PET-OMAD-S (machine-learned potential) predicts that orthorhombic Ca2Pd2Mg (Immm) has a volume per atom of 22 Å^3/atom.

DFT (PBEsol) predicts that LiH (Fm-3m) (at 5 GPa) has a volume per atom of 7 Å^3/atom. When LiH (Fm-3m) at ambient pressure is measured, the volume is 8.45 Å³/atom (diffraction).

r2SCAN meta-GGA gives cubic LaZn (Pm-3m) a volume per atom of 26 Å^3/atom. Measurements on it find a volume of 26.37 Å³/atom (diffraction).

DFT (PBE) predicts that InAlN2 (P3m1) has a volume per atom of 13 Å^3/atom.

DFT-LDA gives MoSi2-type OsAl2 (+0.5% isotropic strain within the (110) plane) a volume per atom of 14 Å^3/atom.

WC gives trigonal ZrWN (P3m1) a volume per atom of 14 Å^3/atom.

DFT (PBEsol) predicts that beta′-AuZn has a volume per atom of 15 Å^3/atom. Experiment gives it a volume of 16.23 Å³/atom (diffraction).

r2SCAN meta-GGA gives bcc Ta (+1% isotropic strain within the (001) plane) a volume per atom of 18 Å^3/atom. Experiment gives unstrained Ta (Im-3m) a volume of 18.01 Å³/atom (diffraction).

DFT-LDA gives NbGa3 (I4/mmm) (-0.75% biaxial strain in the (001) plane) a volume per atom of 15 Å^3/atom. As measured, unstrained NbGa3 (I4/mmm) has a volume of 15.69 Å³/atom (diffraction).

PET-OMAD-S (machine-learned potential) predicts that rock-salt KCl (Fm-3m) has a volume per atom of 30 Å^3/atom. Experiment gives it a volume of 31.08 Å³/atom (298 K, diffraction).

DFT (PBEsol) predicts that tetragonal TiSb2 (I4/mcm) has a volume per atom of 21 Å^3/atom. Experimentally, it has a volume of 21.51 Å³/atom (293 K, diffraction).

PET-OMat-S (machine-learned potential) predicts that C15 CaIr2 (Fd-3m) has a volume per atom of 18 Å^3/atom.